First-principles data

TaN (P-6m2), (11-20) surface, 4.4 Å film / DFT-PBE / near-Fermi-level density of states (DOS, window half-width ≈ 0.2 eV) 1.053 states/eV per atom
Ga2AlInAsSb3 (Cm, no. 8) / DFT-PBEsol / theoretical density 5.250 g/cm3 / nearest-neighbor distance averaged over all atoms 2.581 Å / a 14.36 Å / unit-cell parameter b 4.313 Å / cell parameter along the c axis 7.483 Å / conventional unit cell angle β 100.1 °
YSi2TaO8 (I-4m2, no. 119) / DFT-r2SCAN / calculated widest band gap in the vicinity of the Fermi level 3.865 eV / calculated HOMO-LUMO energy gap ΔE_HL 3.865 eV
WRu (R-3m, no. 166) / PET-OMat-S (machine-learned potential) / ΔH_f 0.16 eV/atom
β-quartz germanium dioxide / WC (remark: doubtful: it includes the strain energy of another functional's geometry) / ΔH_f -1.52 eV/atom [experiment: GeO2 (phase not stated): formation enthalpy = -580 kJ/mol (298 K)]
PbSnS2(010) surface (Amm2, no. 38), 10.3 Å film / rev-vdW-DF2 (remark: doubtful: it includes the strain energy of another functional's geometry) / surface energy γ 0.51 J m⁻²
TiNbCo4 (F-43m, no. 216), neutral vacancy on the cobalt sublattice, 24-atom cell / DFT (LDA) / near-Fermi-level density of states (DOS, window half-width ≈ 0.4 eV) 1.397 states/eV per atom
WMoSe4 (Pmmn, no. 59), freestanding sheet, 2 layers / DFT (LDA) / calculated bandgap 1.20 eV [experiment: Mo0.5W0.5Se2 (monolayer, P63/mmc): optical gap = 1.65 eV (monolayer, 12 K, photoluminescence)]
layered α-lithium aluminate, neutral vacancy on the oxygen sublattice, 28-atom cell / DFT-PBEsol / calculated widest band gap in the vicinity of the Fermi level 4.109 eV / calculated HOMO-LUMO energy gap ΔE_HL 4.109 eV
Zr3NbC4 (R-3m, no. 166) / DFT-PBE / volume 12.6 Å3/atom
Ni2GaAs(100) surface (Pmn21, no. 31), 10.4 Å film / PET-OMat-S (machine-learned potential) / surface energy γ 1.21 J m⁻²
copper indium diselenide(11-20) surface (R3m, no. 160), 4.1 Å film / DFT-PBEsol / surface energy γ 0.29 J m⁻²
Mo2SeTe3 (P3m1), Fe substituting for Mo (next to 6 Te), under -2.25% of biaxial strain in the (0001) plane, 1 in 8 / DFT (LDA) (remark: doubtful) / net magnetic moment of the simulation cell (spin only) 2 μ_B
tellurium(001) surface (Pm-3m, no. 221), 6.4 Å film / DFT-r2SCAN / electron work function 4.75 eV [experiment: Te (phase not stated): work function = 4.95 eV (listed as electronic, not thermal, work function)]
InBiGaAlSb4(100) surface (I-4, no. 82), 12.8 Å film / HSE03 / ionisation energy 5.18 eV
ZrTiCoSi2(100) surface (I-4m2, no. 119), 5.6 Å film / DFT-PBEsol (remark: doubtful) / near-Fermi-level density of states (DOS, window half-width ≈ 0.2 eV) 0.862 states/eV per atom / maximum spin magnetic moment on a single atom 0.403 μ_B